intermetallic Gd2RhAu (space group Amm2, no. 38) by r2SCAN meta-GGA → atomic volume 23 A^3/atom
NbNiTeSe (space group Pmna, no. 53) by r²SCAN+rVV10 → atomic volume 21 A^3/atom
Ba5GaBr5 (space group C2/m) by r²SCAN+rVV10 → atomic volume 41 A^3/atom
intermetallic Ba3ZnAl4 (space group Pmmn, no. 59) by r2SCAN meta-GGA → atomic volume 31 A^3/atom
intermetallic ScMg2Pd3 (space group P4/mmm, no. 123) by r2SCAN meta-GGA → atomic volume 16 A^3/atom
La3ZnGe2 (lanthanum zinc germanide) (space group Pnma, no. 62) by r2SCAN meta-GGA → atomic volume 27 A^3/atom
SrIn(PO4)2 (space group C2/m, no. 12) by r2SCAN meta-GGA → atomic volume 14 A^3/atom
Cm2O2Se (space group P-3m1, no. 164) by r2SCAN meta-GGA → atomic volume 19 A^3/atom
AgNbTeO6 (space group P-31c, no. 163) by r2SCAN meta-GGA → atomic volume 14 A^3/atom
La2AgAl3 (space group Cm) by r2SCAN meta-GGA → atomic volume 24 A^3/atom
Cs2CuF4 (space group Cmce) by r²SCAN+U → atomic volume 19 A^3/atom
La5Sn2N2 (lanthanum tin nitride) (space group P4/mmm, no. 123) by r²SCAN+rVV10 → atomic volume 28 A^3/atom
CsCaMn2Br8 (cesium calcium manganese bromide) (space group P-3, no. 147) by r²SCAN+U+rVV10 → atomic volume 33 A^3/atom
CoTa2F12 (cobalt tantalum fluoride) (space group P-1, no. 2) by r²SCAN+U+rVV10 → atomic volume 13 A^3/atom
C12H9Cl2NO4 (space group P-1, no. 2) by r²SCAN+rVV10 → atomic volume 11 A^3/atom
intermetallic CrCoPt6 (space group P4/mmm, no. 123) by r2SCAN meta-GGA → atomic volume 15 A^3/atom
intermetallic V8Cr2Ir (space group C2/m, no. 12) by r2SCAN meta-GGA → atomic volume 13 A^3/atom
Ba2CeBr8 (barium cerium bromide) (space group C2/m, no. 12) by r²SCAN+rVV10 → atomic volume 40 A^3/atom
Ca2Pd6As (space group C2/m) by r2SCAN meta-GGA → atomic volume 18 A^3/atom
Tl2ZnI4 (thallium zinc iodide) (space group P21, no. 4) by r²SCAN+rVV10 → atomic volume 39 A^3/atom [lab value: volume 38.66 Å³/atom (diffraction)]
intermetallic YScNiPt (space group F-43m, no. 216) by r2SCAN meta-GGA → atomic volume 19 A^3/atom
Ca2Pd3Si5 (calcium palladium silicide) (space group Ibam, no. 72) by r2SCAN meta-GGA → atomic volume 17 A^3/atom
Ca2Pt5Ag5 (space group Pmmm) by r2SCAN meta-GGA → atomic volume 19 A^3/atom
Sr4Nb2O9 (space group P-1) by r2SCAN meta-GGA → atomic volume 14 A^3/atom